Simulation summary

[SevenNet-l3i5 (machine-learned potential)] ordered In₀.₆₂₅Al₀.₂₅Ga₀.₁₂₅P₀.₃₇₅Sb₀.₆₂₅ in Pm, monoclinic: average volume per atom = 30.1 Å^3/atom
[PBE+D3(BJ)] ordered W₀.₅Mo₀.₅SSe in Cm, monoclinic: average volume per atom = 18.6 Å^3/atom
[MACE-MPA-0+D3(BJ) (machine-learned potential)] Sr₂ZrSnO₆ in I4/m, tetragonal: average volume per atom = 13.8 Å^3/atom
[PBEsol] chalcopyrite cadmium germanium diphosphide in I4̄2d, tetragonal: average volume per atom = 22.1 Å^3/atom; vs expt.: volume = 22.15 Å³/atom (diffraction)
[PET-OMat-S (machine-learned potential)] SnCSi4 in Cm: average volume per atom = 19.8 Å^3/atom
[SevenNet-l3i5 (machine-learned potential)] Rb₂SiF₆ (rubidium fluosilicate) in Fm3̄m, cubic: average volume per atom = 17.6 Å^3/atom
[LDA] PtCu₃ in P2/m, monoclinic: average volume per atom = 12.0 Å^3/atom
[MACE-MPA-0 (machine-learned potential)] TiNbGe₂Si₂ in C2, monoclinic: average volume per atom = 15.3 Å^3/atom
[r2SCAN] In₃AsSb₂ in Imm2, orthorhombic: average volume per atom = 32.9 Å^3/atom
[PBE] NaLiS in F4̄3m, cubic: average volume per atom = 20.0 Å^3/atom
[PBEsol] beta-Sn-type indium monoantimonide: average volume per atom = 26.7 Å^3/atom; vs expt.: InSb (F-43m): volume = 33.85 Å³/atom (diffraction)
[PBEsol] Fe₃CoPdNi in Cm, monoclinic: average volume per atom = 11.6 Å^3/atom
[PBEsol] WC-type MoN in P-6m2: average volume per atom = 9.9 Å^3/atom; vs expt.: MoN (P63mc): volume = 10.01 Å³/atom (diffraction)
[r2SCAN] strontiofluorite (strontium difluoride): average volume per atom = 16.2 Å^3/atom; vs expt.: volume = 16.26 Å³/atom (diffraction)
[PET-MAD-S 1.6 (machine-learned potential)] HfZrCN in P3m1, trigonal: average volume per atom = 12.3 Å^3/atom
[PET-MAD-S 1.6 (machine-learned potential)] AgMg₂GaSe₂S₂ in Pmn2₁, orthorhombic: average volume per atom = 23.9 Å^3/atom
[PBE] ordered HfGa₀.₅Al₀.₅ in Cmmm, orthorhombic: average volume per atom = 18.7 Å^3/atom
[PET-OMAD-S (machine-learned potential)] V₃B₂ in P4/mbm, tetragonal: average volume per atom = 9.6 Å^3/atom; vs expt.: volume = 10.02 Å³/atom (diffraction)
[PET-OMat-S (machine-learned potential)] FeCoN in Pmn2₁, orthorhombic: average volume per atom = 9.1 Å^3/atom
[PET-OMat-S (machine-learned potential)] Sn₂InSbSe₅ in Cm, monoclinic: average volume per atom = 28.7 Å^3/atom
[PET-OMat-S (machine-learned potential)] SrBiSbO6 in P312: average volume per atom = 15.9 Å^3/atom
[PET-MAD-S 1.6 (machine-learned potential)] AuPb₂Sn₂ in Aea2, orthorhombic: average volume per atom = 27.8 Å^3/atom
[revPBE] CdHg2Zn3Se3Te3 in P31m: average volume per atom = 31.4 Å^3/atom
[vdW-DF2] WVO₄ in P2₁, monoclinic: average volume per atom = 11.2 Å^3/atom